First-principles data

marcasite chromium diantimonide, (001) surface, 7.8 Å slab | PBE (remark: not the ground state) | total magnetic moment per atom: 1.1 μ_B/atom
CdHg2Zn2Te5 [Cm], neutral Zn vacancy (site 1 of 2), 30-atom cell, from the pure elements | PBE+D4 (remark: doubtful: it includes the strain energy of another functional's geometry) | energy of formation: 1.4 eV
GeSSe [P3m1, trigonal], two-dimensional structure, layer number N = 1 | HSE03 | computed smallest direct gap: 1.240 eV
caesium chloride, thin (110)-oriented layer, ca. 8 Å thick, outermost cesium exchanged for thallium | PBE | ionization potential (IP): 6.0 eV
AlCu [P4/mmm, tetragonal], (110) surface, 5.9 Å slab | PBEsol | density of states N(E) averaged over approximately E_F ± 0.2 eV: 0.362 states/eV per atom
Pd2Pt2SiGe3 [Pm] | PBEsol | enthalpy of formation: -0.5 eV atom⁻¹
tetragonal BaTiO3 [P4mm], neutral O vacancy (next to 1 Ti), 30-atom cell | PBE | mean radial displacement of the defect's first coordination shell (positive outward): 0.337 Å | largest atomic shift in the host crystal: 0.337 Å
hafnium zirconate, thin (010)-oriented layer, ca. 10 Å thick, in the ordered crystal's own setting, outermost O sites occupied by S | HSE06@PBE | computed smallest direct gap: 3.832 eV
Ge5N8Si [I-4, tetragonal], neutral N monovacancy (next to 2 Ge and 1 Si), 28-atom simulation cell, with respect to the elemental phases | PBE (remark: doubtful: it includes the strain energy of another functional's geometry) | energy of formation: 3.1 eV
Al3InO6 [R3, rhombohedral] | PBEsol0 | computed largest spacing between adjacent energy levels near the Fermi level: 5.897 eV | computed HOMO-LUMO energy gap ΔE_HL: 5.897 eV
Ge2HfO8Zr [I-4, tetragonal], Nb atom occupying a Ge lattice site (site 1 of 2), 1 out of 4 | HSE06@PBE | computed largest spacing between adjacent energy levels near the Fermi level: 3.882 eV | computed HOMO-LUMO energy gap ΔE_HL: 1.318 eV | total spin moment m_s of the cell: 1 Bohr magnetons | maximum local spin moment: 0.650 Bohr magnetons
molybdenum digermanide, thin (001)-oriented layer, ca. 8 Å thick, outermost germanium exchanged for arsenic | PBE (remark: doubtful) | density of states N(E) averaged over approximately E_F ± 0.2 eV: 0.703 states/eV per atom
In2SeS [P-6m2], As substituting for Se, 1 in 8 | LDA (remark: doubtful: the moment doesn't fit the electron count, so bands are partly filled on this k-mesh) | total spin moment m_s of the cell: 0.551 Bohr magnetons | maximum local spin moment: 0.111 Bohr magnetons
AsNb2P [Imm2, orthorhombic], (010) surface, 3.4 Å slab | rev-vdW-DF2 (remark: doubtful: it includes the strain energy of another functional's geometry) | γ_surf: 2.1 J m⁻²
boron nitride [P-6m2, hexagonal], two-dimensional structure, N = 2 layers | LDA (remark: doubtful) | ionization potential (IP): 6.1 eV
S3Se5Sn4 [Pm, monoclinic] | HSE03 | computed energy gap: 1.0 eV
plumbous iodide [Cmce, orthorhombic], two-dimensional structure, N = 2 layers | HSE06@PBE | computed energy gap: 3.1 eV; vs experiment: PbI2 (R-3m): band gap 2.8 eV (film, 2 layers, scanning tunnelling spectroscopy)
GeSi2N4 [Imma], neutral Ge vacancy, 28-atom cell | PBEsol0 | computed HOMO-LUMO energy gap ΔE_HL: 0.000 eV | maximum local spin moment: 0.480 Bohr magnetons
AgNaO6Rb2Ti2 [C2, monoclinic] | MACE-MPA-0 (machine-learned potential) | K_0: 59 GPa
AsGaInN [P3m1, trigonal] | LDA | density of states N(E) averaged over approximately E_F ± 0.2 eV: 0.309 states/eV per atom | mean carrier speed at the Fermi energy: 3.385 10⁵ m/s
AgAuO4Y2 [P-6m2, hexagonal], Sn atom occupying an Y lattice site, 1 out of 8 | PBEsol | substitution energy E_sub: 6.1 eV
Ba3N [P6_3/mcm, hexagonal], Sr atom occupying a Ba lattice site, 1 out of 18 | PBE | lattice parameter a: 7.666 Å | lattice constant c: 7.012 Å | ⟨d⟩ from the doped site to its 2 NNs: 2.637 Å | per-atom volume change ΔV/V_0: -1.311 %
HgMgTe4Zn2 [I-42m, tetragonal] | SevenNet-l3i5 (machine-learned potential) | single-crystal elastic constant C44: 22.40 GPa | highest zone-center phonon frequency of the computed cell: 245.7 1/cm | enthalpy of mixing ΔH_mix from the I-42m end members MgZn3Te4 and MgHg3Te4: 6.036 meV atom⁻¹
lithium fluoride, (001) surface, 4.0 Å slab | PBE (remark: doubtful: it includes the strain energy of another functional's geometry) | γ_surf: 0.2 J m⁻²; vs experiment: LiF (Fm-3m): surface energy 0.34 J/m² (experimental)
Pt2CuAl [Pmmm], neutral Cu vacancy, under +1% of biaxial strain in the (100) plane ({110} on the underlying tetragonal axes), 32-atom cell, from the pure elements | PBE | energy of formation: 1.2 eV
GaSc2Te2Zr4 [Amm2, orthorhombic] | PW91 | density of states N(E) averaged over approximately E_F ± 0.4 eV: 0.537 states/eV per atom
CdI2-type iron dibromide, two-dimensional structure, N = 4 layers | RPBE | computed energy gap: 0.0 eV
SiGeS2Se2 [P21/m] | optB88-vdW (remark: doubtful) | density of states N(E) averaged over approximately E_F ± 0.4 eV: 0.183 states/eV per atom
HfPtS2Se2 [Pm], sheet, 1 layer | LDA+SOC (remark: doubtful) | electron affinity χ: 5.1 eV
GeHfO8SiZr [I-4, tetragonal] | r2SCAN | average electron effective mass: 2.35 m_e
LiCuO [I4/mmm], (110) surface, 18.1 Å film | RPBE | ionization potential (IP): 3.8 eV
MoN4NbZr2 [Pmm2, orthorhombic] | optB86b-vdW | density of states N(E) averaged over approximately E_F ± 0.4 eV: 0.383 states/eV per atom